Computed values

## La2InCuSi2 in P-6m2
DFT-r2SCAN results
volume: 23.7 Å³/atom

## hawleyite (cadmium sulfide), +3% [110]/[001] shear strain
GW (G0W0@r²SCAN) results
calculated smallest direct gap: 2.170 eV
measured: unstrained CdS (sphalerite, F-43m): band gap 2.42 eV (298 K)

## BaLaCd2Zn2 in P-3m1
DFT-r2SCAN results
resistivity from phonons at 300 K (in the basal plane): 74.32 μΩ cm
resistivity from phonons at 300 K (along c): 385.0 μΩ cm
electron-phonon coupling constant λ: 1.104
electrons' mean free path at 300 K: 2.382 nm

## AlB2-type TiB2 in P6/mmm, +2.4% biaxial strain in the (10-10) plane, other dimensions held
HSEsol results
lowest optical phonon at the zone centre (negative if imaginary): 497.6 cm⁻¹

## rhombohedral bismuth in R-3m
DFT-HSE06 results
lowest optical phonon at the zone centre (negative if imaginary): 92.43 cm⁻¹

## Ba3Zn in P4/mmm
BEEF-vdW results
volume: 48.6 Å³/atom

## Mg2TeSe in P4/mmm, 3 + 3 superlattice
DFT-r2SCAN results
energy of formation: -1.19 eV/atom

## Sr2CdO3 in I4/mmm
AM05 results
shear modulus (Hill average): 53.41 GPa
Young's modulus (Hill average): 134.7 GPa
elastic constant C11: 158.5 GPa
elastic constant C12: 60.46 GPa
elastic constant C13: 57.61 GPa

## Rb2K2AuICl2 in P2/m
SOGGA results
remark: doubtful
hole mass (harmonic mean over directions): 1.629 m_e

## rock-salt barium oxide in Fm-3m, uniaxial strain ε = +1.6% along [001]
PBEsol+SOC results
calculated smallest direct gap: 1.769 eV
measured: unstrained BaO (NaCl type, Fm-3m): smallest direct gap 3.98 eV (single crystal, 2 K, direct gap at X point)

## W4Si3Ge5 in Imm2, at 5 GPa
DFT-HSE06 results
calculated band gap: 0.00 eV

## BaSnSSe in Pmm2, keeping the SrSnSSe lattice
MS2 results
calculated smallest direct gap: 0.237 eV

## Nb3Se2 in I4/mmm
vdW-DF-cx results
density of states within about 0.2 eV of the Fermi level: 0.435 states/eV per atom

## Cd2SeTe in P4/nmm
PET-OMat-S (machine-learned potential) results
volume: 26.4 Å³/atom

## Rb4H2O2BrCl in Pm
DFT-PBEsol results
volume: 24.6 Å³/atom

## Sn5Si2C in P3m1, P = 2 GPa
DFT-HSE06 results
remark: without LO-TO splitting
top optical phonon: 718 cm-1

## TiRuNiAl in F-43m
optPBE-vdW results
remark: without LO-TO splitting
top optical phonon: 308 cm-1

## GaAl2N3 in P-3m1, P = 8 GPa
HSE06+BSE results
refractive index at 589 nm with excitons: 2.411
measured: GaAl2N3 (alloy, P63mc): refractive index 2.176 (film, in the basal plane, prism coupling at 632.8 nm)

## HfRh2Zn in P4/mmm
DFT-PBEsol results
phonon-limited resistivity at 300 K: 11.8 μΩ cm

## ordered ZnS0.8Te0.2 in P3m1
DFT-r2SCAN results
energy of formation: -0.85 eV/atom

## MgCd4S3Te2 in R3m
DFT-PBEsol results
energy of formation: -0.59 eV/atom

## ordered Ba0.25Ca0.75Te in Cmmm
DFT-PBEsol results
remark: doubtful
mean electron mass: 0.35 m_e

## CSi3 in P-6m2, +2.25% biaxial (0001) strain at constant perpendicular cell length
DFT-r2SCAN results
remark: without LO-TO splitting
top optical phonon: 740 cm-1

## WSnS2Te2 in C2
PET-OMat-S (machine-learned potential) results
energy of formation: -0.17 eV/atom

## KAg3SnSe4 in P-43m
PBEsol+SOC results
remark: without LO-TO splitting
top optical phonon: 243 cm-1

## MgP3 in R-3m, keeping the AlP3 lattice
DFT (LDA) results
density of states within about 0.2 eV of the Fermi level: 0.356 states/eV per atom

## calcium selenide in R3m
GW (G0W0@HSE06) results
calculated smallest direct gap: 4.450 eV
measured: CaSe (phase not stated): smallest direct gap 4.9 eV (2 K, at X)

## SrMoF6 in C2/m, +1.5% biaxial (100) strain at constant perpendicular cell length
DFT-PBEsol results
calculated band gap: 0.00 eV

## LaCu2BiO2Se2 in P4mm, +1% biaxial strain in the (100) plane
DFT-HSE06 results
calculated smallest direct gap: 0.963 eV
energy relative to the unstrained cell: 1.606 meV/atom
mean in-plane stress, positive in tension: 1.428 GPa

## Pt2Al3 in P-3m1
MACE-MPA-0 (machine-learned potential) results
volume: 16.2 Å³/atom

## Ba3OTe2 in P-3m1
r²SCAN0 results
calculated band gap: 2.85 eV

## ordered AlP0.5Sb0.5 in Pmc21, uniaxial strain ε = +2.4% along [001]
DFT-r2SCAN results
longest distance from P to its first shell of neighbours: 2.432 Å
mean transverse strain: -0.429 %